Formula; Symmetry; System; Method; Remark; Result; experiment
ordered Hf₀.₂₅Zr₀.₇₅S₂; P4̄m2; at 1.5 GPa; HSE06@PBE; -; computed band gap 1.7 eV; -
Heusler GeMnRh₂; -; -; PBE; -; "density 9.877 g/cm³; mean distance to the nearest neighbour 2.631 Å; lattice constant a 6.075 Å; mean distance from the Rh site to its 8 nearest neighbours 2.631 Å"; a = 5.993 Å (L21, 298 K)
ordered Sn₀.₃₇₅Si₀.₁₂₅Ge₀.₅; Cm; -0.75% uniaxial strain along [010]; PET-MAD-S 1.6 (machine-learned potential); -; volume 27 Å³ per atom; -
wurtzite GaP; P63mc; -2.4% uniaxial strain along [0001]; BLYP+D3; -; "energy relative to the unstrained cell 7.026 meV/atom; uniaxial stress, positive in tension -4.344 GPa"; -
Cd₂S₃Zn; P3m1; -; PBEsol; -; volume 23 Å³ per atom; -
GeSi₂; Imm2; -; AM05; without LO-TO splitting; top optical phonon 478 cm⁻¹; -
cubic perovskite cesium trichlorocuprate(II); -; -; PBE; -; volume 25 Å³ per atom; CsCuCl3 (P6122): volume 26.94 Å³/atom (diffraction)
rhombohedral bismuth; -; -; r2SCAN; -; density of states within about 0.4 eV of the Fermi level 0.141 states/eV per atom; -
Mg₂MnO₆Os; P2₁/c; -; PBE+U; -; net moment 0.0 μB per atom; -
ordered Ge₀.₅Si₀.₅O₂; C2; -; PBE; -; computed smallest direct gap 3.929 eV; -
ordered In₀.₅Ga₀.₅S₀.₅Se₀.₅; P6̄m2; at 4 GPa; PBE+D3(BJ); -; computed smallest direct gap 0.788 eV; -
PtTi₃; Pm3̄n; -; r2SCAN; -; density of states within about 0.2 eV of the Fermi level 1.151 states/eV per atom; -